Calculated properties

AlScCu2S3Se [#1] / PET-MAD-S 1.6 (machine-learned potential) / volume: 20 Å3/atom
germanium [#136] / PBEsol / volume: 26 Å3/atom; vs measured: Ge (Fd-3m): volume 22.64 Å³/atom (298 K, diffraction)
hexagonal CoMnGe, +3% uniaxial strain along [11-20] / SevenNet-0 (machine-learned potential) / volume: 13 Å3/atom
NaBiHf2O6 [Imm2], +1% uniaxial strain along [001] / HISS+SOC / volume: 13 Å3/atom
VWTa4 [#123] / HSE06 / volume: 17 Å3/atom
Hg4STeSe2 [Cm] / PET-OMat-S+D3(BJ) (machine-learned potential) / volume: 30 Å3/atom
wolframite-type scandium tantalate, -1% uniaxial strain along [100] / r2SCAN / volume: 12 Å3/atom
AlMgSc [#74] / HISS / volume: 20 Å3/atom
Nb2AlN [R-3m] / BLYP / volume: 15 Å3/atom
In2CoSc3 [#123] / PBEsol / volume: 19 Å3/atom
molybdenum phosphide [#194] / LDA / volume: 14 Å3/atom; vs measured: MoP (P-6m2): volume 14.35 Å³/atom (diffraction)
Mg2SrH6 [#162], -1.5% biaxial strain in the (11-20) plane / PET-MAD-S 1.6 (machine-learned potential) / volume: 13 Å3/atom
calcium indate [#63], +1% biaxial strain in the (100) plane / HSE06 / volume: 13 Å3/atom
Pb3SeTe2 [P-3m1] / PET-OMAD-S (machine-learned potential) / volume: 32 Å3/atom
ordered InAs0.2Sb0.8 [#160] / SG4 / volume: 33 Å3/atom
Mg4Zn2S4TeSe [Cm] / optB86b-vdW / volume: 24 Å3/atom
Y2Ni2GeSi [P-6m2] / PBEsol / volume: 18 Å3/atom
Au2Ta3 [#139] / r2SCAN / volume: 18 Å3/atom
Ni2PtSi4 [#166], at 6 GPa / BLYP / volume: 14 Å3/atom
Au2Rb2Cs2HCl [#10] / r2SCAN / volume: 40 Å3/atom
Al4ZnCu [#141] / SevenNet-0 (machine-learned potential) / volume: 17 Å3/atom
PbInScCl6 [#149] / PET-OMat-S (machine-learned potential) / volume: 33 Å3/atom
PdNaCsH2 [#107], +1.5% biaxial strain in the (001) plane / MACE-MPA-0 (machine-learned potential) / volume: 23 Å3/atom
ordered Ga0.5Al0.25In0.25P [#38] / r²SCANh / volume: 21 Å3/atom